Zr$_{3}$Si$_{3}$N$_{8}$ (Pm) by PET-MAD-S 1.6 (machine-learned potential) => formation energy -1.31 eV/atom
BaHfTi2O7 (Imma), at 12 GPa by GGA-PBEsol => mean electron effective mass 0.91 m_e
sphalerite zinc telluride, under 2 GPa by GW (G0W0@PBE) => computed band gap 1.98 eV; vs experimental value: ZnTe (cubic, F-43m) at ambient pressure: band gap 2.26 eV (300 K)
platinum (Pt) (Im$\bar{3}$m) by EAM (force field) => volume 15.0 Å³/atom; vs experimental value: Pt (Fm-3m): volume 15.09 Å³/atom (diffraction)
AlAuIn$_{2}$Sb$_{4}$ (P$\bar{4}$m2) by MACE-MPA-0 (machine-learned potential) => lowest optical phonon at the zone centre (negative if imaginary) 33.63 cm⁻¹
ordered Sn$_{0.5}$Ge$_{0.125}$Si$_{0.375}$ (R3m), +1% equibiaxial strain in (0001) by GFN1-xTB (tight binding) => energy relative to the unstrained cell 0.801 meV/atom, mean in-plane stress, positive in tension 0.590 GPa
tungsten disulphide (WS$_{2}$) (P6$_{3}$/mmc), +0.8% equibiaxial strain in (0001) by PBE+D3(BJ) => energy relative to the unstrained cell 1.983 meV/atom, mean in-plane stress, positive in tension 2.375 GPa
ordered Si$_{2.25}$Ge$_{0.75}$N$_{4}$ (P1), -1.5% equibiaxial strain in (100) by HSE06@PBE => computed band gap 5.57 eV